Experimentally, FePd (P4/mmm) has an ordered moment of 3.01 μB (for Fe, extrapolated from room temperature to 0 K, by neutron diffraction).
Q: What does DFT (PBE) give for L10 FePd (P4/mmm)?
A: The average DOS within approximately ±0.2 eV of the Fermi level is 0.615 states/eV per atom, the spin polarization near the Fermi level is -57.30 % and the largest local magnetic moment (spin contribution) is 2.860 μ_B.